Simulation summary

Calculations on Hf2ZrTiSe8 (I-42m) with DFT-HSE06 yield a theoretical direct band gap of 1.100 eV.
With PBE+D3(BJ), we obtain for Se (P3_121, No. 152) a theoretical direct band gap of 0.504 eV. When it is measured, the smallest direct gap is 1.95 eV (at an unstated temperature).
Calculations on NaLaSn2O6 (Fm-3m, No. 225) with PBE0@PBE yield a theoretical direct band gap of 3.710 eV.
Calculations on Si2GeSn (P3m1) with DFT-r2SCAN (remark: doubtful: the gap is so narrow that the bands may be crossed or inverted) yield a theoretical direct band gap of 0.064 eV.
Calculations on MgZn2O3 (Cm, No. 8) ((100) biaxial strain, ε = +1.2%) with HSE06@PBE yield a theoretical direct band gap of 3.305 eV. When MgZn2O3 (alloy, P63mc) is measured, the band gap is 3.99 eV (film, optical transmission).
With DFT-HSE06, we obtain for Mg5ZnS5Se (P2, No. 3) a theoretical direct band gap of 4.107 eV.
With DFT-HSE06, we obtain for TiSnO4 (Cmmm, No. 65) a theoretical direct band gap of 3.240 eV.
With DFT-PBE, we obtain for cubic PbTiO3 a theoretical direct band gap of 1.646 eV.
Calculations on B3 AlAs with DFT (LDA) yield a theoretical direct band gap of 1.929 eV. Experiment gives it a smallest direct gap of 3.0 eV (approximate).
With PW91, we obtain for SrTiO3 (R3m, No. 160) a theoretical direct band gap of 2.296 eV. Experimentally, SrTiO3 (cubic perovskite) has a smallest direct gap of 3.75 eV (Γ-Γ).
With DFT-PBE, we obtain for Sc2BiAlO6 (R3) a theoretical direct band gap of 2.588 eV.
With PBE0+D4, we obtain for Ca5CdO6 (Cm, No. 8) (+1.5% [100] uniaxial strain, lateral dimensions fixed) a theoretical direct band gap of 4.583 eV.
With DFT-PBE, we obtain for Mg2Cd3ZnTe6 (C222) a theoretical direct band gap of 1.172 eV.
With HSE06@PBE, we obtain for Zn4S3Se (P3m1, No. 156) a theoretical direct band gap of 2.934 eV.
With GW (G0W0 from PBE), we obtain for Al3GaP4 (Cm, No. 8) (+3.6% uniaxial deformation along [010]) a theoretical direct band gap of 2.240 eV.
Calculations on Ba2ZrPbO6 (P4/mmm, No. 123) (+2% uniaxial deformation along [001]) with DFT-PBE yield a theoretical direct band gap of 0.544 eV.